Computed values

Q: What does HSE06 hybrid DFT give for a neutral Se-on-S antisite (site 4 of 6) in MgZn6S6Se (space group R3m) (42-atom cell)?
A: The calculated maximum gap around the Fermi energy is 2.801 eV and the calculated electronic gap between occupied and empty levels is 2.801 eV.

Q: What does HSE06 hybrid DFT give for Te substituting for I in Ca2BiI (space group R-3m) (1 in 7)?
A: The calculated maximum gap around the Fermi energy is 1.413 eV and the calculated electronic gap between occupied and empty levels is 0.000 eV.

Q: What does DD-RSH-CAM give for Sr replacing Ca in calcium tungsten oxide (CaWO4) (space group P2/c) (1 of 4 replaced)?
A: The calculated maximum gap around the Fermi energy is 6.449 eV and the calculated electronic gap between occupied and empty levels is 6.449 eV.

Q: What does GW (G0W0@r2SCAN) give for a neutral C-site vacancy in CoCsC4O4 (space group I-4) (40-atom simulation cell)?
A: The calculated maximum gap around the Fermi energy is 4.787 eV and the calculated electronic gap between occupied and empty levels is 4.787 eV.

Task: estimate the r2SCAN+rVV10 result for ordered Ge0.7Si0.3 (space group I-4m2).
Answer: calculated maximum gap around the Fermi energy 0.590 eV and calculated electronic gap between occupied and empty levels 0.590 eV

Task: estimate the DD-PBE0 result for Rb replacing K in potassium hafnium hydride (K2HfH6) (space group P-62m) (8.33% Rb substitution) (remark: doubtful: differences from other cells or methods may come from unequal k-meshes, smearings or other settings).
Answer: calculated maximum gap around the Fermi energy 5.916 eV and calculated electronic gap between occupied and empty levels 5.916 eV

Q: What does HSE06 hybrid DFT give for MgBaTe2O7 (space group Ama2)?
A: The calculated maximum gap around the Fermi energy is 3.922 eV and the calculated electronic gap between occupied and empty levels is 3.922 eV.

Task: estimate the TASK result for francium ruthenium fluoride (FrRuF6) (space group R-3m).
Answer: calculated maximum gap around the Fermi energy 2.449 eV and calculated electronic gap between occupied and empty levels 2.449 eV

Task: estimate the DFT-LDA result for Cl replacing Br in Li5NBr2 (space group Immm) (1 of 8 replaced).
Answer: calculated maximum gap around the Fermi energy 2.115 eV and calculated electronic gap between occupied and empty levels 2.115 eV

Q: What does HSE06 hybrid DFT give for a neutral Ag vacancy in Rb2ThAg2Se4 (space group C2/m) (27-atom cell)?
A: The calculated maximum gap around the Fermi energy is 1.993 eV and the calculated electronic gap between occupied and empty levels is 0.000 eV.

Task: estimate the HSE06 hybrid DFT result for a neutral Ca-on-Na antisite defect in sodium calcium indium phosphide (Na3Ca3InP4) (space group P63mc) (44-atom simulation cell) (remark: doubtful: differences from other cells or methods may come from unequal k-meshes, smearings or other settings).
Answer: calculated maximum gap around the Fermi energy 1.510 eV

Task: estimate the sX-LDA result for RbKPb2I6 (space group R3).
Answer: calculated maximum gap around the Fermi energy 2.314 eV and calculated electronic gap between occupied and empty levels 2.314 eV

Task: estimate the r2SCAN meta-GGA result for S substituting for O (site 1 of 3) in MgZn2O3 (space group Cc) (1 in 18).
Answer: calculated maximum gap around the Fermi energy 1.916 eV and calculated electronic gap between occupied and empty levels 1.916 eV
Experimentally, MgZn2O3 (alloy, P63mc) has a band gap of 3.99 eV (film, optical transmission).

Q: What does r2SCAN meta-GGA give for Mn replacing Si (site 1 of 2) in α-Si3N4 (1 of 24 replaced) (remark: doubtful)?
A: The calculated maximum gap around the Fermi energy is 1.718 eV.
In experiments on undoped Si3N4 (P31c), the optical gap is 5.6 eV (powder, diffuse reflectance edge).

Q: What does LDA+U give for rhombohedral perovskite GaLaO3?
A: The calculated maximum gap around the Fermi energy is 3.682 eV and the calculated electronic gap between occupied and empty levels is 3.682 eV.
As measured, GaLaO3 (Pnma) has a band gap of 4.4 eV.

Task: estimate the HSE06 hybrid DFT result for Ir replacing Si (site 2 of 3) in 6H-SiC (space group P63mc) (1 of 24 replaced).
Answer: calculated maximum gap around the Fermi energy 0.951 eV, calculated electronic gap between occupied and empty levels 0.055 eV, net μ_spin per cell 1 μ_B and max. atomic spin moment ms 0.341 μ_B
In experiments on undoped SiC (6H, P63mc), the band gap is 3.0 eV (indirect).